DFT results

3R-WS2 (space group R3m), +1.2% shear strain between [1-100] and [0001] / GFN1-xTB (tight binding) (remark: without LO-TO splitting) / highest optical phonon frequency at Γ: 445 1/cm [observed: unstrained WS2 (P63/mmc): highest zone-centre phonon = 438.3 cm⁻¹ (powder, 300 K, infrared reflectance)]
FeBr3 (space group R-3) / rev-vdW-DF2 (remark: not the ground state) / cell volume per atom: 27 A^3/atom
CdCu5O6 (space group Cm) / DFT (PBEsol) / average Cu-site bond length (4 nearest neighbors): 1.941 Å
ellisite (Tl3AsS3) / HSE06@PBE / theoretical Eg^dir: 1.681 eV
Cs4Au6S5 (space group P31m), +1.5% uniaxial strain along [0001], other dimensions held / DFT (PBEsol) (remark: without LO-TO splitting) / highest optical phonon frequency at Γ: 355 1/cm
CdHg3Se2Te2 (space group Pm) / DFT (PBEsol) / formation energy per atom: -0.2 eV/atom
rock-salt ZrN, under 6 GPa pressure / DFT (PBEsol) / DOS within ~0.2 eV of EF: 0.319 states/eV per atom / ⟨vF⟩: 10.53 10⁵ m/s / Drude plasma energy ħω_p averaged over directions: 9.103 eV / mean ρ0 × λ over crystal directions: 6.458 10⁻¹⁶ Ω m² [observed: ZrN (Fm-3m): plasma energy = 8.07 eV (film, 295 K, Drude-Lorentz fit to published optical spectra)]
tetragonal ordered Zr0.5Ti0.5Cu (space group P4mm), (001) in-plane biaxial strain of +1%, no out-of-plane cell relaxation / DFT (PBEsol) / average nearest-neighbor distance ⟨dNN⟩: 2.683 Å / minimum first-shell distance around Cu: 2.602 Å / first-shell Cu bond distance (max.): 3.232 Å
orthorhombic copper bismuth sulfide (Cu3BiS3) (space group P212121) / PET-OMAD-S+D3(BJ) (machine-learned potential) / cell volume per atom: 17 A^3/atom [observed: volume = 19.26 Å³/atom (diffraction)]
orthorhombic In2B4N3P3 (space group Amm2) / r2SCAN+D3(BJ) / theoretical bandgap: 0.7 eV
monoclinic ordered Sn0.5Ge1.5SiN4 (space group Pm), (001) plane strained biaxially by +1.5% / DFT-LDA / cell volume per atom: 12 A^3/atom
MgZn2O3 (space group P-3m1), at 3 GPa / PET-MAD-S 1.6 (machine-learned potential) / cell volume per atom: 9 A^3/atom
orthorhombic ordered Ga0.25Al0.75P0.25Sb0.25As0.5 (space group Amm2), (001) plane strained biaxially by +1.2% / SevenNet-0+D3(BJ) (machine-learned potential) / cell volume per atom: 23 A^3/atom
rhombohedral ordered Ga0.4Al0.6P0.6As0.4 (space group R3m), under uniaxial strain of +0.75% in the [0001] direction / DFT (PBE) / mean ε_trans: -0.139 %
rhombohedral ordered GaP0.4As0.6 (space group R3m) / DFT-LDA / cell volume per atom: 21 A^3/atom
ordered AlTe0.25Se0.5S0.25, sheet / DFT (PBEsol) / direction-averaged hole mass mh (harmonic mean): 0.233 m0